Benchmark for CH4LiN3 (P21/c)

Volume
- calculated, r2SCAN+rVV10: 7.77 Å³/atom
- measured: 8.04 Å³/atom (100 K, diffraction)